Computed values

Formula  Space group  System  experimental value  Method  Remark  Result
Mg2SnGeP4  No. 82  -  -  PBEsol  -  elastic constant C13 54.02 GPa; elastic constant C33 80.44 GPa; elastic constant C44 40.35 GPa; Poisson's ratio (Hill average) 0.310; longitudinal speed of sound in a polycrystal 5.624 km/s; transverse speed of sound in a polycrystal 2.950 km/s
zinc-blende CaAs  -  -  CaAs (P-62m): volume = 26.39 Å³/atom (diffraction)  r2SCAN  -  volume 37.8 Å³/atom
VGe  No. 198  -  -  HSE06  -  density of states within about 0.2 eV of the Fermi level 0.317 states/eV per atom; shear modulus (Hill average) 54.08 GPa; Young's modulus (Hill average) 147.3 GPa; elastic constant C11 252.7 GPa; elastic constant C12 141.1 GPa; elastic constant C44 52.96 GPa
CaB2Se4  No. 66  -  -  MS-PBEl  doubtful  hole mass (harmonic mean over directions) 0.568 m_e
Ru2Co2Ni  No. 107  -  -  rVV10  doubtful  net magnetic moment 0.25 μB/atom
Sr2Mo2CP2  No. 12  -  -  rev-vdW-DF2  -  computed band gap 0.00 eV
Sc3CoSn3Ge2  No. 189  -  -  r2SCAN  -  volume 19.7 Å³/atom
RhCu3Al6  No. 156  -  -  WC  -  density of states within about 0.2 eV of the Fermi level 0.183 states/eV per atom
MnFeZrGe2  No. 119  +1% biaxial strain in the (110) plane  -  PBEsol  -  net magnetic moment 0.74 μB/atom
HfS2  No. 187  -  HfS2 (P-3m1): band gap = 1.96 eV (n-type)  evGW@r2SCAN  -  computed band gap 1.54 eV
Cu2V2Se3S3  No. 6  -  -  PBEsol  -  volume 17.6 Å³/atom
LaMg5  No. 216  -  -  r2SCAN  -  density of states within about 0.2 eV of the Fermi level 0.516 states/eV per atom
MnFe6Ni  No. 25  -  -  PET-OMat-S (machine-learned potential)  -  lowest optical phonon at the zone centre (negative if imaginary) 97.58 cm⁻¹
Mo2WGa3O12  No. 12  -  -  r2SCAN  -  volume 10.6 Å³/atom
PtPd2Au  No. 123  +3% biaxial strain in the (001) plane  -  HSE12s+SOC  doubtful  energy relative to the unstrained cell 8.382 meV/atom
Au4Ag  No. 87  -  -  SevenNet-l3i5 (machine-learned potential)  without LO-TO splitting  highest zone-center phonon frequency 122 cm-1
PbFBr  No. 63  started as Cmcm  -  SOGGA11  doubtful: it includes the strain energy of another functional's geometry  formation energy -1.39 eV/atom
AgIn8  No. 139  -  -  PET-OMAD-S (machine-learned potential)  -  elastic constant C11 56.07 GPa; elastic constant C12 37.27 GPa; elastic constant C13 43.43 GPa; elastic constant C33 49.81 GPa; elastic constant C44 10.18 GPa
BaSnO2Br2  P4mm  -  -  SCAN  -  computed band gap 0.00 eV
Co4Pd3  No. 139  -  -  PET-OMat-S (machine-learned potential)  without LO-TO splitting  highest zone-center phonon frequency 249 cm-1
Ca3Cu2Be2P4  No. 164  -  -  PBEsol  -  density of states within about 0.4 eV of the Fermi level 0.170 states/eV per atom; shear modulus (Hill average) 52.62 GPa; Young's modulus (Hill average) 130.3 GPa; elastic constant C11 177.3 GPa; elastic constant C12 51.48 GPa; elastic constant C13 45.43 GPa
Pd4In3Sn2Sb  P3m1  -  -  PBEsol  -  density of states within about 0.2 eV of the Fermi level 0.341 states/eV per atom
Ba3GeAlSn2  Imm2  -  -  PBEsol  -  elastic Debye temperature 201.8 K
MgZn2HgSTe3  No. 6  -  -  r2SCAN  -  lattice constant a 7.493 Å; lattice constant b 4.354 Å; lattice constant c 7.502 Å; density 5.523 g/cm³; mean distance to the nearest neighbour 2.537 Å; β of the conventional cell 108.8 °
Au2GaSn2  No. 36  -  -  r2SCAN+SOC  -  computed band gap 0.00 eV
Al  No. 166  -  Al (Fm-3m): volume = 16.60 Å³/atom (diffraction)  BEEF-vdW  -  volume 16.4 Å³/atom
C30H18  No. 15  at 2 GPa  -  HSE06+D3  -  computed smallest direct gap 1.630 eV
D022 NbNi3  -  -  volume = 12.14 Å³/atom (diffraction)  PBEsol  -  volume 11.9 Å³/atom
La2FeIr4Sn3  No. 115  -  -  PBEsol  without LO-TO splitting  highest zone-center phonon frequency 230 cm-1
YW4Cu3O12  No. 204  -  -  r2SCAN  -  Poisson's ratio (Hill average) 0.394
Hf3TiBi2As2  P3m1  -  -  r2SCAN  -  formation energy -0.72 eV/atom
Ti6CuGa2  No. 189  -  -  MACE-MPA-0 (machine-learned potential)  -  volume 16.2 Å³/atom